Task: estimate the HSE12 result for TlI3 (Pnma, no. 62).
Answer: computed Eg 2.9 eV

Q: What does hybrid DFT (HSE06) give for the (100) surface of LaCuNiGe2 (P4/nmm) (8.4 Å film)?
A: The computed Eg is 0.0 eV.

Experimentally, Li2O (Fm-3m) has a band gap of 8.0 eV.
Q: What does r2SCAN+D4 give for Li2O (P42/mnm)?
A: The computed Eg is 4.3 eV.

Task: estimate the HISS result for Al4PAs3 (11-20) (P3m1, no. 156) (4.0 Å thick film).
Answer: computed Eg 3.1 eV

Q: What does DFT (r2SCAN) give for BiSnCu2Au2 (100) (I4mm, no. 107) (4.2 Å thick film)?
A: The computed Eg is 0.0 eV.

Q: What does DFT (PBEsol) give for TlSbTeO6 (P312)?
A: The computed Eg is 1.6 eV.

Measurements on bulk KO3I (P1) find an optical gap of 4.02 eV (single crystal, 298 K, optical absorption edge).
Q: What does vdW-DF2 give for KO3I (010) (P2_1/m, no. 11) (12.7 Å thick film)?
A: The computed Eg is 3.4 eV.

Q: What does DFT (PBEsol) give for a (110) film of Mg3Ir2Ag (about 11 Å thick (on the ordered crystal's own axes), with Cu for the outermost Ag)?
A: The computed Eg is 0.0 eV.

Q: What does OFR2 give for AlRu4TiHf2 (Pmmm, no. 47)?
A: The computed Eg is 0.0 eV.

Task: estimate the HISS result for a (110) thin film of V2Sr2O7 (slab thickness of about 12 Å, indexed in the ordered cell, O atoms nearest the surface replaced with S).
Answer: computed Eg 4.0 eV

Q: What does DFT (r2SCAN) give for Cd3HgSe3S (Amm2)?
A: The computed Eg is 0.5 eV.

Task: estimate the optPBE-vdW result for Ni4YSb2 (P4_2/mnm, no. 136).
Answer: computed Eg 0.0 eV